Au2Nb2Sr (I4/mmm)
functional: vdW-DF3-opt2
atomic volume: 21.8 Å3/atom

Al3NP2 (P63mc), at 5 GPa
functional: BLYP
atomic volume: 17.2 Å3/atom

ordered Cs0.5Rb0.5Br (P4/mmm), lattice fixed to that of CsRbCl2
functional: DD-r2SCANH
calculated bandgap: 7.49 eV

C49 hafnium digermanide, uniaxial strain ε = -1% along [001]
functional: r2SCAN
atomic volume: 17.7 Å3/atom
expt.: unstrained HfGe2 (Cmcm): volume = 18.03 Å³/atom (diffraction)

Sr3PbO4 (Amm2), +1.5% biaxial strain in the (100) plane
functional: HSE06
calculated minimum direct band gap: 2.801 eV

ordered InP0.25As0.25Sb0.5 (Pmm2)
functional: PET-OMat-S (machine-learned potential)
VRH shear modulus G: 21.53 GPa
Young's modulus (Voigt–Reuss–Hill average): 55.35 GPa
polycrystalline Poisson's ratio ν (Hill average): 0.286
Vickers hardness predicted by an empirical model: 3.250 GPa
polycrystalline longitudinal sound velocity: 3.704 km s⁻¹
isotropic aggregate VS: 2.029 km s⁻¹

ordered Hf1.5Ti0.5CGe (P3m1)
functional: PBEsol
remark: without LO-TO splitting
ω_max(Γ): 615 cm⁻¹

V2TaN3 (R32)
functional: PBEsol+DMFT
largest long-lived d-shell local moment in the paramagnetic state: 0.060 Bohr magnetons
instantaneous d-shell moment (maximum over sites): 1.666 Bohr magnetons
quasi-particle mass in units of the bare band mass: 1.203

NiAs-type CuSn, ε_biax = -2.4% in the (10-10) plane
functional: HSE06
remark: doubtful
strain energy: 9.496 meV per atom

CuAg5 (P4/mmm)
functional: PET-OMat-S (machine-learned potential)
remark: without LO-TO splitting
ω_max(Γ): 179 cm⁻¹

ordered In0.8Al0.2P0.2As0.8 (Imm2)
functional: HSE06
average electron effective mass: 0.06 m0

Ga2B5N6P (R3m)
functional: HSE12s
atomic volume: 8.1 Å3/atom